Computed values

A neutral oxygen-site vacancy (V_O) (3-fold site) in Zr2PbBaO6 (Amm2) (30-atom supercell) was studied in LDA, where its calculated maximum gap around the Fermi energy equals 1.467 eV and its calculated energy separation between the highest filled and lowest empty states equals 0.695 eV.
Within GGA-PBE, a CoPdO2 delafossite(11-20) slab (film 7.2 angstroms in thickness) is found to have a surface energy γ of 1.41 J/m^2.
The (100) surface of BaCoFeAs2 (I-4m2) (7.7 Å film) was studied in BLYP (remark: doubtful), where its work function equals 2.69 eV.
Within GGA-PBEsol, Pb2SSe (R-3m) is found to have a lattice parameter along the a axis of 4.240 Å, a lattice parameter c of 20.77 Å, a volumetric mass density of 8.096 g/cm³, an average nearest-neighbor distance ⟨dNN⟩ of 2.979 Å and a separation of the closest pair of atoms of 2.959 Å.
A neutral sulfur-site vacancy (V_S) (site 2 of 4) in MoWS4 (R3m) (24-atom host supercell, chemical potentials taken from the elemental phases) was studied in vdW-DF-cx (remark: doubtful: it includes the strain energy of another functional's geometry), where its E_form equals 3.51 eV.
Within WC, a slab cut parallel to the (110) plane of GaN (approx. thickness 8 Å, Al instead of the outermost Ga) is found to have an E_vac − E_CBM of 3.61 eV.
Within PET-OMAD-S (machine-learned potential), a neutral H interstitial in FeB-type TiSi (Pnma) (32-atom cell, Si-rich) is found to have an E_form of 0.00 eV.
PrSrBaSbO6 (F-43m) was studied in GGA-PBEsol, where its mean atomic volume equals 15.4 Å³/atom.
Within GGA-PBE, Cd3CaF8 (Pm-3m) is found to have a mean atomic volume of 13.8 Å³/atom.
Within r²SCAN, a Cr2WNbN2(100) slab (P4/nmm) (film 7.5 angstroms in thickness) (remark: doubtful: it includes the strain energy of another functional's geometry) is found to have a surface energy γ of 3.34 J/m^2.
Within rev-vdW-DF2, a substitutional bromine impurity at the tellurium site (Br_Te) (next to 6 Ge) in Sc2Ge2Te5 (P-3m1) (1/20 substitution) is found to have a lattice parameter along the a axis of 4.168 Å, a lattice parameter c of 17.10 Å, a mean dopant-site bond length (CN = 6) of 3.032 Å and a relative change in volume per atom of 0.138 %.
Within r²SCAN, a MoTaC2(11-20) slab (P-6m2) (film 4.4 angstroms in thickness) (remark: doubtful) is found to have a density of states within about 0.2 eV of the Fermi energy of 0.587 states/eV per atom.
K4Ag2SbBi (Amm2) was studied in r2SCAN+rVV10, where its hole conductivity effective mass (directional harmonic mean) equals 1.341 mₑ.
A substitutional iron impurity at the platinum site (Fe_Pt) (next to 4 Ge, 4 Pt and 2 Si) in Pt2GeSi (Pmc21) (1/16 substitution) was studied in GGA-PBEsol, where its density of states within about 0.4 eV of the Fermi energy equals 0.271 states/eV per atom.
Zn4CdSe5 (I-4m2) was studied in LDA, where its lattice parameter along the a axis equals 3.997 Å, its lattice parameter c equals 28.48 Å, its volumetric mass density equals 5.613 g/cm³, its average nearest-neighbor distance ⟨dNN⟩ equals 2.438 Å and its separation of the closest pair of atoms equals 2.417 Å.
a Zr2SiGe(100) slab (Pmn21) (film 3.8 angstroms in thickness) was studied in GGA-PBE (remark: doubtful: it includes the strain energy of another functional's geometry), where its surface energy γ equals 1.66 J/m^2.
A sheet of ZrSnSe4 (P2/m) (1 layer) was studied in optB88-vdW, where its work function equals 6.07 eV.
A substitutional niobium impurity at the titanium site (Nb_Ti) (site 2 of 3) in Ti3HfO8 (P2) (1/6 substitution) was studied in r²SCAN, where its total spin magnetic moment of the cell equals 1 μB and its maximum spin magnetic moment on a single atom equals 0.318 μB.
Within GGA-PBEsol, a neutral oxygen-site vacancy (V_O) (4-fold site) in M'-TaYO4 (P2/c) (24-atom supercell) is found to have a calculated maximum gap around the Fermi energy of 2.227 eV and a calculated energy separation between the highest filled and lowest empty states of 1.155 eV. Measurements on TaYO4 (P2/c) find an optical gap of 5.1 eV (at an unstated temperature, from absorption and luminescence, on a powder).
Within MACE-MPA-0 (machine-learned potential), SnO2 (I-4) is found to have a formation energy per atom of -1.48 eV atom⁻¹. In experiments on SnO2 (cassiterite, P42/mnm), the formation enthalpy is -580.8 kJ/mol (298 K).
A substitutional bismuth impurity at the lead site (Bi_Pb) in PbSn3In4 (I-42m) (1/4 substitution) was studied in r2SCAN+rVV10, where its density of states within about 0.4 eV of the Fermi energy equals 0.496 states/eV per atom.
Within optB86b-vdW, a substitutional tin impurity at the aluminum site (Sn_Al) in AlLaO3 (Imma) (1/8 substitution) is found to have a calculated maximum gap around the Fermi energy of 3.851 eV and a calculated energy separation between the highest filled and lowest empty states of 0.000 eV. In experiments on undoped AlLaO3 (R-3c), the band gap is 5.6 eV (single crystal, optical measurement).
Within LDA, NiAl3 (R-3m) is found to have a density of states within about 0.4 eV of the Fermi energy of 0.351 states/eV per atom.
Within GGA-PBE, a substitutional bismuth impurity at the selenium site (Bi_Se) in Zn2SeTe (R3m) (x_Bi = 14.3%) (remark: doubtful: the moment doesn't fit the electron count, so bands are partly filled on this k-mesh) is found to have a total spin magnetic moment of the cell of 0.777 μB and a maximum spin magnetic moment on a single atom of 0.170 μB.